{"compound": "ZrTiGe2Si2", "space_group": "C2", "system": "Cu substituting for Si (14-fold site), 1 in 12", "method": "DFT (r2SCAN)", "near-Fermi-level density of states (DOS, window half-width ≈ 0.4 eV) [states/eV per atom]": 0.401}
{"compound": "Si4CGe3", "space_group": "Amm2", "system": "neutral Ge-on-Si antisite (next to 4 Ge), 32-atom cell", "method": "GFN1-xTB (tight binding)", "near-Fermi-level density of states (DOS, window half-width ≈ 0.4 eV) [states/eV per atom]": 0.195}
{"compound": "MnNiS2", "space_group": "R-3m, no. 166", "method": "DFT (LDA)", "remark": "doubtful", "near-Fermi-level density of states (DOS, window half-width ≈ 0.2 eV) [states/eV per atom]": 0.595}
{"compound": "Rb2ClI(110) surface", "space_group": "P4/mmm, no. 123", "system": "5.8 Å film", "method": "DFT (r2SCAN)", "average distance from each atom to its closest neighbor [Å]": 3.391, "z_max − z_min of the slab's atomic positions [Å]": 3.421, "separation of the closest pair of atoms [Å]": 3.275}
{"compound": "LiH2N", "space_group": "C2, no. 5", "system": "neutral vacancy on the N sublattice (V_{N}), 32-atom cell, from the pure elements", "method": "DFT (r2SCAN)", "formation energy E_f [eV]": 3.37}
{"compound": "InAl4P3As2(11-20) surface", "space_group": "R3m, no. 160", "system": "6.0 Å film", "method": "DFT (PBE)", "average distance from each atom to its closest neighbor [Å]": 2.398, "z_max − z_min of the slab's atomic positions [Å]": 4.699, "separation of the closest pair of atoms [Å]": 2.333}
{"compound": "thortveitite-type indium germanate", "space_group": "C2/m, no. 12", "expt.": "band gap 4.43 eV", "method": "BLYP", "calculated band gap E_g [eV]": 1.81}
{"compound": "monoclinic zirconium dioxide", "system": "Si dopant on a Zr site (Si_{Zr}), 1 in 8", "expt.": "undoped ZrO2 (P21/c): band gap 5.5 eV", "method": "SCAN", "calculated largest spacing between adjacent energy levels near the Fermi level [eV]": 4.340, "calculated energy of the lowest unoccupied state relative to the highest occupied state [eV]": 4.340}
{"compound": "MgSnSb2", "space_group": "R3m, no. 160", "system": "neutral Cu at an interstitial site (Cu_{i}), 28-atom cell", "method": "r²SCAN+rVV10", "near-Fermi-level density of states (DOS, window half-width ≈ 0.4 eV) [states/eV per atom]": 0.184}
{"compound": "B2NAs(010) surface", "space_group": "C2/m, no. 12", "system": "4.0 Å film", "method": "DFT (PBEsol)", "average distance from each atom to its closest neighbor [Å]": 1.541, "z_max − z_min of the slab's atomic positions [Å]": 2.767, "separation of the closest pair of atoms [Å]": 1.337}
{"compound": "EuB6", "space_group": "Pm-3m", "system": "(110) surface, 11.7 Å film", "expt.": "EuB6 (Pm-3m): work function 4.9 eV (thermionic emission)", "method": "DFT (PBEsol)", "electron work function [eV]": 5.04}
{"compound": "HfTiCSi(100) surface", "space_group": "Pmn2_1, no. 31", "system": "4.6 Å film", "method": "DFT (PBE)", "near-Fermi-level density of states (DOS, window half-width ≈ 0.2 eV) [states/eV per atom]": 0.602}
{"compound": "TaW2N3", "space_group": "P-6m2, no. 187", "system": "neutral N self-interstitial (N_{i}), 24-atom cell", "method": "DFT (PBE)", "maximum change in position of a host atom [Å]": 0.339}
{"compound": "CdZnTe2", "space_group": "P-4m2, no. 115", "system": "In dopant on a Zn site (In_{Zn}), under -2% of biaxial strain in the (001) plane, 12.5% In", "method": "DFT (PBE)", "a-axis lattice constant [Å]": 4.419, "cell parameter along the c axis [Å]": 6.705, "mean distance between the dopant and its 4 nearest neighbours [Å]": 2.950, "change in average atomic volume [%]": 1.713}
{"compound": "orthorhombic palladium monosilicide", "system": "neutral antisite Si on the Pd sublattice (Si_{Pd}), 32-atom cell", "method": "LAK", "near-Fermi-level density of states (DOS, window half-width ≈ 0.4 eV) [states/eV per atom]": 0.292}
{"compound": "Ga2NP", "space_group": "P3m1, no. 156", "system": "C dopant on a N site (C_{N}), 1 in 9", "method": "DFT (PBE)", "near-Fermi-level density of states (DOS, window half-width ≈ 0.4 eV) [states/eV per atom]": 0.102}